Calculated properties

rev-vdW-DF2 predicts that a neutral Se vacancy (site 1 of 3) in Nb2SSe3 (P3m1) (24-atom cell, from the pure elements) (remark: doubtful: it includes the strain energy of another functional's geometry) has a formation energy of 2.30 eV. GGA-PBEsol gives monoclinic Al2 Ga3 In1 Sb6 (#8) (remark: doubtful: the cell and its end members may not have kept one structure) an energy of mixing from GaAlSb2 and GaInSb2 in the Cm structure of 9.019 meV/atom. GLLB-SC gives a two-dimensional structure of orthorhombic Br1 Cl1 In2 (#38) (3 layers) a hole mass (harmonic mean over directions) of 0.276 m_e. PET-OMat-S (machine-learned potential) gives Bi4TeSe (P-3m1) an elastic constant C44 of 9.55 GPa and a Poisson's ratio (Hill average) of 0.367. WC gives the (11-20) surface of CdSnP2 (P3m1) (8.3 Å film) a theoretical band gap of 0.70 eV. Experimentally, bulk CdSnP2 (I-42d) has a band gap of 1.17 eV. GGA-PBE gives a two-dimensional structure of S1 Se1 Sn1 (remark: doubtful) an ionization energy of 5.96 eV. RPBE gives a neutral Zn interstitial in Cd3ZnS4 (P3m1) (under -2.4% of biaxial strain in the (0001) plane (on the ordered crystal's own axes), 32-atom cell, from the pure elements) (remark: doubtful: it includes the strain energy of another functional's geometry) a formation energy of 3.31 eV. PET-MAD-S 1.6 (machine-learned potential) predicts that monoclinic Cs1 Rb1(010) surface (#11) (12.6 Å film) has a surface energy of 0.06 J/m2. GGA-PBEsol gives a neutral Rh vacancy (V_Rh) in tetragonal O2 Rh1 (#136) (24-atom cell) a mean outward shift of the defect site's first shell of neighbours of 0.074 Å and a largest shift of a host atom of 0.105 Å. r2SCAN meta-GGA predicts that Cs2TeBrCl5 (I4mm) has a mean electron effective mass of 0.59 m_e. r2SCAN meta-GGA gives orthorhombic Al2 Ta1 Ti1(110) surface (#47) (9.3 Å film) a work function of 4.56 eV. GGA-PBE gives trigonal Au1 Ni1 Pd1 Sn1(11-20) surface (#156) (6.0 Å film) a work function of 4.55 eV. GGA-PBEsol predicts that a (001) thin film of Hg2 Mg1 (about 14 Å thick (on the ordered crystal's own axes), with Pb for the outermost Hg) has a density of states within about 0.2 eV of the Fermi level of 0.342 states/eV per atom. GGA-PBEsol gives a (111) thin film of B1 Be2 (about 11 Å thick, with Sc for the outermost Be) a density of states within about 0.2 eV of the Fermi level of 0.385 states/eV per atom. GGA-PBEsol gives tetragonal Ag1 Co1 (#123) a density of states within about 0.4 eV of the Fermi level of 1.194 states/eV per atom, a spin polarisation near the Fermi level of -75.79 % and a largest spin moment on one atom of 1.735 μB. GGA-PBE gives orthorhombic Ta1 W1 (#65) a density of states within about 0.2 eV of the Fermi level of 0.766 states/eV per atom and a mean Fermi velocity of 6.240 10⁵ m/s. GGA-PBEsol gives a neutral O vacancy (V_O) (next to 2 Zr) in orthorhombic O6 Pb2 Ti1 Zr1 (#25) (30-atom cell, from the pure elements) a formation energy of 5.19 eV. GGA-PBE predicts that Sn5Si3 (P-43m) has a density of 4.689 g/cm³, a mean distance to the nearest neighbour of 2.675 Å, a lattice constant a of 6.215 Å, a mean distance from Si to its 4 nearest neighbours of 2.657 Å and a mean distance from Sn to its 4 nearest neighbours of 2.714 Å. GGA-PBE gives Cd substituting for Cu in NiCuAl (P3m1) (11.1% Cd) a lattice constant a of 2.707 Å, a lattice constant c of 6.110 Å, a mean distance from the doped site to its 12 nearest neighbours of 2.730 Å and a change in volume per atom of 2.820 %. DFT-LDA predicts that rhombohedral As2 Co1 Ni1 Si2(11-20) surface (#160) (4.1 Å film) has a density of states within about 0.2 eV of the Fermi level of 0.403 states/eV per atom. GGA-PBEsol gives a (11-20) film of GaAlAs2 (about 8 Å thick ({110} on the underlying cubic axes), with Sb for the outermost As) a mean distance to the nearest neighbour of 2.473 Å, a height between the outermost atoms of 7.113 Å and a distance from a replaced site to the nearest atom of the rest of the film of 2.580 Å. GGA-PBE predicts that Mn3Cu2AuSn2 (Pm) has a mean distance from Cu to its 12 nearest neighbours of 2.812 Å and a mean distance from Au to its 12 nearest neighbours of 2.833 Å. rigid-ion Morse (force field) predicts that rhombohedral Al1 O3 Sc1 (#161) has a volume of 10.0 Å³/atom. Experimentally, Al1 O3 Sc1 (Pnma) has a volume of 9.30 Å³/atom (293 K, diffraction). GGA-PBEsol gives a (001) thin film of Si2 W1 (about 8 Å thick, with Ge for the outermost Si) a work function of 4.56 eV.